| compound | symmetry | system | functional | remark | result | measured |
|---|---|---|---|---|---|---|
| AlAuSe2 | P-4m2 | - | HSEsol+SOC | - | theoretical lowest direct band-gap energy E_dir 0.574 eV | - |
| BiCdBaK2Sb | I212121 | - | PBEsol | - | cell volume per atom 38.9 Å³/atom | - |
| Pb3Zn2S2Se3 | R3m | on the lattice of Pb3Sn2S2Se3 | PBEsol | - | min. optical phonon freq. at Γ (imag. as negative) -36.97 1/cm | - |
| TiZr2S2Se4 | C2/m | +1.5% biaxial strain in the (010) plane | r²SCAN+D3(BJ) | - | energy relative to the unstrained structure 2.796 meV atom⁻¹; mean biaxial stress (tension positive) 1.235 GPa | - |
| Zr4CN3 | Amm2 | - | r²SCAN+SOC | - | cell volume per atom 12.6 Å³/atom | - |
| ErBa2PO6 | Fm-3m | - | r2SCAN | doubtful: the cells may be in different spin or electronic states, so their differences needn't come from the stated change | formation energy per atom -2.96 eV/atom | - |
| YAl3N4 | I-42m | - | optB88-vdW | - | cell volume per atom 12.4 Å³/atom | - |
| CdGeP2 chalcopyrite | - | +0.5% biaxial strain parallel to (001) | r2SCAN | - | cell volume per atom 22.6 Å³/atom | unstrained CdGeP2 (I-42d): volume = 22.15 Å³/atom (diffraction) |
| Mo5W | P4/mmm | - | r2SCAN | - | free-carrier plasma energy averaged over all directions 7.983 eV; ab-plane unscreened plasma frequency 8.049 eV; ħω_p,c 7.848 eV; orientation-averaged ρλ product 6.991 10⁻¹⁶ Ω m²; (ρλ)_ab 6.942 10⁻¹⁶ Ω m²; product of resistivity and electron mean free path along the c direction 7.090 10⁻¹⁶ Ω m² | - |
| PbTe | P63/mmc | +1.6% uniaxial strain along [11-20], other dimensions held | PBEsol | - | theoretical bandgap 0.00 eV | unstrained PbTe (phase not stated): band gap = 0.3 eV (300 K, direct, at L point) |
| ordered Hf0.5Zr0.5Se0.75S0.5Te0.75 | Pm | - | r²SCAN+D3(BJ)-ATM | - | formation energy per atom -1.43 eV/atom | - |
| FeCrB2 | Amm2 | - | WC | - | magnetic moment 0.53 Bohr magnetons per atom | - |
| AuYSi | P63mc | - | rSCAN | - | formation energy per atom -0.92 eV/atom | - |
| Zn3PbSSe3 | Pmm2 | - | PBEsol | - | min. optical phonon freq. at Γ (imag. as negative) 14.92 1/cm; average high-frequency dielectric constant 8.069; long-wavelength index of refraction (isotropic average) 2.841 | - |
| InGaPSb | Pmm2 | -1.5% uniaxial strain along [100] | r2SCAN | - | energy relative to the unstrained structure 1.718 meV atom⁻¹; tension-positive uniaxial stress -1.363 GPa | - |
| GaRuMg | Pmmm | - | r2SCAN | - | cell volume per atom 18.1 Å³/atom | - |